First-principles data

Ni (Fm-3m) by DFT-r2SCAN -> net magnetization 0.7 Bohr magnetons per atom; vs experiment: saturation moment per atom = 0.616 μB (extrapolated to 0 K)
Co6IrNi (P-6m2) by LAK -> net magnetization 1.6 Bohr magnetons per atom
Fe5Rh4Ni (P4/m) by AM05 -> net magnetization 2.0 Bohr magnetons per atom
Co5Ni (P2/m), (001) biaxial strain, ε = +0.75% by DFT-PBEsol -> net magnetization 1.5 Bohr magnetons per atom
Re3Mn3In2C2 (P-4m2) by DFT-PBEsol (remark: not the ground state) -> net magnetization 0.6 Bohr magnetons per atom
VGe3 (Pm-3n) by DFT-PBE -> net magnetization 0.4 Bohr magnetons per atom
PtNi6 (R-3m), alternating spin-up and spin-down (11-20) planes by DFT-PBE -> net magnetization 0.0 Bohr magnetons per atom
Co2Pt2SiGe (P-6m2) by DFT-PBEsol -> net magnetization 0.2 Bohr magnetons per atom
TaNb2Mo3Co7 (R3m) by DFT-r2SCAN -> net magnetization 0.9 Bohr magnetons per atom
CrPS4 (C2/m), ferromagnetic by DFT-r2SCAN -> net magnetization 0.5 Bohr magnetons per atom
DyNiSb (F-43m) by DFT-r2SCAN -> net magnetization 1.7 Bohr magnetons per atom
Nb3VSe8 (P3m1) by DFT (LDA) -> net magnetization 0.1 Bohr magnetons per atom
Sr3Mn2O8 (R-3m) by DFT-PBEsol -> net magnetization 0.3 Bohr magnetons per atom
MnRhNiGe (F-43m) by DFT-r2SCAN -> net magnetization 1.2 Bohr magnetons per atom
K2MoCl6 (Fm-3m), (111) biaxial strain, ε = +0.75% by DFT-PBE -> net magnetization 0.2 Bohr magnetons per atom
Co3Zn2O8 (P6_3mc), (0001) biaxial strain, ε = +0.5% by DFT-r2SCAN -> net magnetization 0.2 Bohr magnetons per atom
EuMg2Sb2 (P-3m1), under 6 GPa by LDA+U -> net magnetization 1.4 Bohr magnetons per atom; vs experiment: EuMg2Sb2 (trigonal CaAl2Si2-type, P-3m1) at ambient pressure: saturation moment per atom = 1.4 μB (single crystal, in a saturating field, 1.8 K, isothermal magnetization up to 5.5 T)
DyPtBi (F-43m), ε_biax = +1% in the (001) plane, all other strains zero by DFT-PBE (remark: doubtful: the cells may be in different spin or electronic states, so their differences needn't come from the stated change) -> net magnetization 1.6 Bohr magnetons per atom
NdFeO3 (Pm-3m) by DFT-PBEsol (remark: not the ground state) -> net magnetization 1.2 Bohr magnetons per atom
LiFeP2O7 (P2_1), [001] axis strained uniaxially by -2% by DFT-PBE (remark: not the ground state) -> net magnetization 0.5 Bohr magnetons per atom
Ni2BiAsO6 (Cmcm) by PBE+U -> net magnetization 0.0 Bohr magnetons per atom
AlNb2Mo3Co7 (R3m) by DFT-r2SCAN -> net magnetization 0.9 Bohr magnetons per atom
CuFeSe2 (P3m1) by DFT-PBE -> net magnetization 0.9 Bohr magnetons per atom
PdNi3 (Fm-3m), at 6 GPa by DFT-PBEsol -> net magnetization 0.5 Bohr magnetons per atom; vs experiment: Ni0.75Pd0.25 (alloy, Fm-3m) at ambient pressure: saturation moment per atom = 0.59 μB
Sr2GdSb2As2 (Fdd2) by PBE+U -> net magnetization 0.0 Bohr magnetons per atom
ZrMnAuIn (P4mm), (110) biaxial strain, ε = +3% by PW91 -> net magnetization 0.8 Bohr magnetons per atom
MnFe3P2 (Pm) by DFT-PBE -> net magnetization 1.2 Bohr magnetons per atom
Ni2PBr (R3m) by MS2 -> net magnetization 0.3 Bohr magnetons per atom
Be3Ti (R-3m), [11-20] axis strained uniaxially by +0.8% by DFT-PBEsol -> net magnetization 0.2 Bohr magnetons per atom
fcc Co by optB88-vdW -> net magnetization 1.6 Bohr magnetons per atom; vs experiment: saturation moment per atom = 1.8 μB (fcc)
1T-CrSe2, (0001) biaxial strain, ε = +1.5% by DFT (LDA) -> net magnetization 0.7 Bohr magnetons per atom
TiVO4 (Cmmm), (100) biaxial strain, ε = +2.4% by DFT (LDA) -> net magnetization 0.2 Bohr magnetons per atom